DFT results

Calculations on NiPd4In (Cmmm, #65) with vdW-DF-cx yield a density of electronic states g(E) within roughly 0.2 eV on either side of the Fermi level of 0.935 states/eV per atom, a spin polarization around the Fermi energy of -44.33 % and a largest atomic spin magnetic moment of 0.484 Bohr magnetons. Calculations on ordered Ti0.5Zr0.5O2 (C2/m, #12) (uniaxially strained by +3% along [001], zero transverse strain) with v2-sregTM (remark: doubtful) yield an electron effective mass of 3.02 m0. With DFT-PBEsol, we obtain for ordered PbSe0.8Te0.2 (I4/m, #87) a ΔE_f of -0.49 eV per atom. With DFT (r2SCAN), we obtain for MgCdZn4Te6 (P3m1, #156) a polycrystalline shear modulus in the Voigt-Reuss-Hill approximation of 19.87 GPa, a Hill-averaged Young's modulus of 51.95 GPa, a C11 of 72.41 GPa, a C12 of 32.87 GPa and a C13 of 25.91 GPa. With PBEsol+DMFT, we obtain for MoRu2Al6 (Fmmm, #69) a largest persistent d-electron local moment in the paramagnet of 0.334 Bohr magnetons, a highest instantaneous on-site magnetic moment of the d electrons of 1.696 Bohr magnetons and a QP mass enhancement of 1.153. Calculations on NiZnAs (F-43m) with hybrid DFT (HSE06) (remark: doubtful: it includes the strain energy of another functional's geometry) yield a ΔE_f of -0.30 eV per atom. When unstrained Cu2CdGeS4 (Pmn21) is measured, the volume is 19.85 Å³/atom (diffraction). With PET-MAD-S 1.6 (machine-learned potential), we obtain for orthorhombic Cu2CdGeS4 (ε_biax = +1% in the (010) plane) an atomic volume of 20.0 Å3/atom. With HLE17, we obtain for FeWS2Se2 (C2/m) (on the lattice of SnWS2Se2) (remark: doubtful) a spin polarization around the Fermi energy of -32.57 %. With PET-OMAD-S (machine-learned potential), we obtain for NaLaTi2O6 (P4/mmm, #123) (ε_biax = +2% in the (100) plane, all other strains zero) an energy relative to the unstrained structure of 11.01 meV/atom and a direction-averaged in-plane stress σ_ip (positive for tension) of 7.396 GPa. With DFT-PBEsol, we obtain for PtCu3 (P4/nmm, #129) (ε_biax = +1.2% in the (001) plane) (remark: doubtful) an energy relative to the unstrained structure of 1.042 meV/atom. With hybrid DFT (HSE06), we obtain for ordered Hf0.5Zr0.5Pd3 (P4/mmm, #123) a calculated E_g of 0.00 eV. With DFT (r2SCAN), we obtain for Hf2Nb3WN6 (Amm2) a density of electronic states g(E) within roughly 0.4 eV on either side of the Fermi level of 0.297 states/eV per atom. Calculations on C8H7Cl4N2O2 (P21/m, #11) (4.5 GPa) with SCAN+rVV10 yield a calculated E_g of 0.00 eV. Calculations on AcCd2BiO6 (R3, #146) (ε_biax = -1.2% in the (0001) plane) with mBJ yield a calculated E_g of 2.44 eV. Calculations on HfAuAg (I4mm) with RPA@r²SCAN yield a ΔE_f of -0.27 eV per atom. With BEEF-vdW, we obtain for ordered Y2HfAs2.5P0.5 (Cm, #8) (under uniaxial strain of -1.2% in the [010] direction) a density of electronic states g(E) within roughly 0.4 eV on either side of the Fermi level of 0.289 states/eV per atom. With r²SCAN+rVV10, we obtain for Hf2VS2Se4 (P-3m1, #164) (under uniaxial strain of -0.8% in the [0001] direction) an atomic volume of 22.6 Å3/atom. Calculations on Al6TeO12 (R-3, #148) with DFT (r2SCAN) yield a harmonic average of the effective mass of holes over crystal directions of 1.162 m0. With evGW0@r²SCAN, we obtain for C16H48Ge4Ga2P2 (P-1) a calculated minimum direct band gap of 6.448 eV. Calculations on In3BN2P2 (P3m1, #156) with DFT-PBEsol yield an atomic volume of 16.7 Å3/atom. Calculations on Ge5Si4C (Imm2, #44) (5 GPa) with DFT (r2SCAN) yield a unit-cell parameter a of 3.698 angstrom, a b lattice parameter of 3.743 angstrom, a c-axis lattice parameter of 26.42 angstrom, a D_calc of 4.428 g/cm^3, an average nearest-neighbour interatomic distance of 2.251 angstrom and a distance from germanium to the closest atom in its first coordination shell of 2.148 angstrom. With DFT-PBEsol, we obtain for PbMgSeTe (P2/m) a polycrystalline shear modulus in the Voigt-Reuss-Hill approximation of 26.61 GPa, a Hill-averaged Young's modulus of 68.27 GPa, a VRH Poisson's ratio of 0.283, a polycrystalline longitudinal sound velocity of 3.619 km/s and a polycrystalline transverse sound velocity of 1.992 km/s. Measurements on PuS (Fm-3m) find a formation enthalpy of -105 kcal/mol (298 K). Calculations on PuS (P63/mmc) (started as wurtzite) with DFT-PBEsol yield a ΔE_f of -1.61 eV per atom. In the lab, V3Ir (Pm-3n) shows a volume of 13.70 Å³/atom (diffraction). Calculations on A15 V3Ir with vdW-DF3-opt2 yield an atomic volume of 13.4 Å3/atom. With SevenNet-0 (machine-learned potential), we obtain for Ba2CuH6 (I4/mmm) a lowest optical-branch frequency at the BZ center (negative for an imaginary mode) of -713.6 cm^-1. With DFT (LDA), we obtain for Cu2BiMnSe4 (I-42m) (on the lattice of Cu2InMnSe4) a net magnetic moment μ of 0.50 Bohr magnetons per atom. With MACE-MPA-0 (machine-learned potential), we obtain for ZnMnPd6 (P4/mmm, #123) a lowest optical-branch frequency at the BZ center (negative for an imaginary mode) of 86.53 cm^-1. Calculations on Mg2Cd4Se5S (P1, #1) with PET-OMat-S (machine-learned potential) yield a bulk elastic modulus of 46 GPa. Calculations on Hf6CSb (R-3, #148) with HISS yield an atomic volume of 20.1 Å3/atom. With DFT (r2SCAN), we obtain for Ru4Co5Ni (P-6m2, #187) a density of electronic states g(E) within roughly 0.2 eV on either side of the Fermi level of 0.890 states/eV per atom, a spin polarization around the Fermi energy of -24.39 % and a largest atomic spin magnetic moment of 1.967 Bohr magnetons. Calculations on AgInS (Ima2, #46) with PBEsol+D3(BJ) yield a density of electronic states g(E) within roughly 0.4 eV on either side of the Fermi level of 0.266 states/eV per atom. Calculations on B2 TiRu with AM05 yield a bulk elastic modulus of 238 GPa.